First-principles data

Crystal  Symmetry  System  lab value  Theory  Mean atomic volume [Å³/atom]
RbLi5Bi2  P3m1  -  -  DFT-r2SCAN  27.6
rock-salt ScP  Fm-3m  -  volume = 18.74 Å³/atom (diffraction)  HISS  18.7
AsGa4N2P  Pmm2, No. 25  -  -  DFT-PBEsol  15.9
MgCdSSe  P4/mmm  -  -  DFT-r2SCAN  20.6
hafnium(IV) selenide (HfSe2)  R-3m, No. 166  +3% equibiaxial strain in (0001)  -  rev-vdW-DF2  26.9
zinc-blende GaN  F-43m  -  GaN (P63mc): volume = 11.52 Å³/atom (diffraction)  DFT (LDA)  11.0
Al7P2As3Sb2  R3m  -1.5% biaxial strain in the (10-10) plane  -  PET-MAD-S 1.6 (machine-learned potential)  23.5
InN6Sc2Y3  C2/m, No. 12  -  -  DFT-PBEsol  13.0
B11 AgTi  P4/nmm, No. 129  -  AgTi (P4/mmm): volume = 17.17 Å³/atom (diffraction)  BEEF-vdW  17.8
Ca2InNi2  Immm, No. 71  -  -  PET-OMat-S (machine-learned potential)  21.1
Mg2OS  Pmmn  -  -  vdW-DF2  14.9
Ag2BeSe4Ti  I-4, No. 82  -  -  SCAN+rVV10  22.9
lithium metaborate (LiBO2)  I-42d, No. 122  -  LiBO2 (P21/c): volume = 9.26 Å³/atom (diffraction)  PET-MAD-S 1.6 (machine-learned potential)  7.1
Br6HfRb2  Fm-3m, No. 225  -  -  PET-MAD-S 1.6 (machine-learned potential)  34.1
TaNTe  R-3m  -  -  optPBE-vdW  19.5
ordered AlP0.875As0.125  R3m, No. 160  -  -  PET-OMAD-S (machine-learned potential)  20.8